Simulation summary

At the r2SCAN+SOC level, tetragonal ZrTa$_{2}$Fe$_{3}$ (P4/mmm) (in the ferromagnetic phase) shows a net spin moment of 0.4 μB per atom.

At the r2SCAN-L level, trigonal SrAg$_{2}$Te$_{2}$ (P$\bar{3}$m1) shows a directional harmonic mean hole mass ⟨1/m$_{h}$*⟩⁻¹ of 0.285 m_0.

According to r²SCAN, monoclinic AgMnInTe$_{3}$ (Cm) (magnetic moments in a 120° spiral) has a calculated band gap of 0.9 eV.

According to G0W0+BSE, monoclinic gallium dibromide (GaBr$_{2}$) (C2/m) has an optical transition energy (median) of 7.846 eV.

According to PBEsol, Al2TiO5 (Pnnm) (at 5 GPa) has an average electron effective mass of 1.97 m_0.

According to LDA, trigonal Li$_{2}$Ta$_{2}$SeTe$_{3}$ (P3m1) has a directional harmonic mean hole mass ⟨1/m$_{h}$*⟩⁻¹ of 0.760 m_0.

According to PBEsol, orthorhombic MgPb$_{2}$ZnTe$_{4}$ (Pmm2) (remark: doubtful) has an orientationally averaged electronic relative permittivity ε$_{r}$,∞ of 9.341 and an isotropically averaged refractive index n(λ → ∞) of 3.056.

At the PBEsol level, tetragonal W$_{5}$Ta$_{4}$Co (P4/mmm) (with the lattice vectors of Nb$_{5}$Ta$_{4}$Co) shows a calculated band gap of 0.0 eV.

According to rev-vdW-DF2, hexagonal CeHI$_{2}$ (P6$_{3}$/mmc) has a mean atomic volume of 28 Å³/atom.

According to PBEsol, tetragonal CsNa$_{2}$SbSe$_{4}$ (I$\bar{4}$2m) (+0.8% uniaxial strain parallel to [100]) has a mean atomic volume of 33 Å³/atom.

According to optB88-vdW, trigonal Si$_{3}$C$_{2}$Sn (P3m1) (under an applied pressure of 8 GPa) has an average DOS within approximately ±0.4 eV of the Fermi level of 0.117 states/eV per atom.

At the PBEsol level, orthorhombic SnPtS$_{4}$ (Pma2) shows a calculated band gap of 1.4 eV.

At the r²SCAN level, monoclinic Co$_{2}$Ir$_{3}$NiAl$_{6}$ (Pm) (with the lattice vectors of Co$_{2}$Cu$_{3}$NiAl$_{6}$) shows a net spin moment of 0.1 μB per atom.

According to HSE06, hexagonal KSrSb (P6$_{3}$/mmc) has a calculated band gap of 1.0 eV.

At the PBEsol level, trigonal Mn$_{2}$Rh$_{3}$As (P$\bar{3}$m1) (with the lattice vectors of Mn$_{2}$Rh$_{3}$Sb) shows an average DOS within approximately ±0.2 eV of the Fermi level of 0.613 states/eV per atom, a near-E$_{F}$ spin polarization of 12.06 % and a largest on-site spin moment of 3.772 μ_B.

According to HSE06, rhombohedral La$_{3}$Au$_{3}$Bi$_{2}$AsH$_{3}$ (R3) (remark: doubtful: it includes the strain energy of another functional's geometry) has a formation energy per atom of -0.8 eV/atom.

According to HSE06, monoclinic Sc$_{4}$PbAsTe$_{2}$ (P2/m) has a calculated band gap of 0.0 eV.

According to GFN1-xTB (tight binding), tetragonal MoPd$_{8}$ (I4/mmm) (remark: without LO-TO splitting) has a highest optical phonon frequency at Γ of 177 1/cm.

According to PBEsol, Ce2O2Cl5 (Cmmm) has a ρ of 3.459 g/cc, a ⟨d$_{NN}$⟩ of 2.449 angstrom, an a of 8.335 angstrom, a b of 13.70 angstrom, a c lattice constant of 4.115 angstrom and an average distance from the Ce site to its 2 nearest neighbors of 2.058 angstrom.

According to HSE06, LiZn2ScO4 (I-4) has a mean atomic volume of 12 Å³/atom.

According to r²SCAN, tetragonal Ni$_{3}$Bi (I4/mmm) has a formation energy per atom of 0.2 eV/atom.

At the PBEsol level, chalcopyrite silver indium telluride (remark: doubtful: the gap is so narrow that the bands may be crossed or inverted) shows a calculated band gap of 0.1 eV. In the lab, it shows a band gap of 1.04 eV.

According to DD-r2SCANH, trigonal BaBiSbO$_{6}$ (P312) (with the lattice vectors of BaBiAsO$_{6}$) has a calculated direct gap E$_{g}$,dir of 5.032 eV.

According to WC, tetragonal Zr$_{4}$PtCu (I422) (biaxial ε$_{∥}$ = -2%, (100) plane) has an average DOS within approximately ±0.2 eV of the Fermi level of 1.136 states/eV per atom.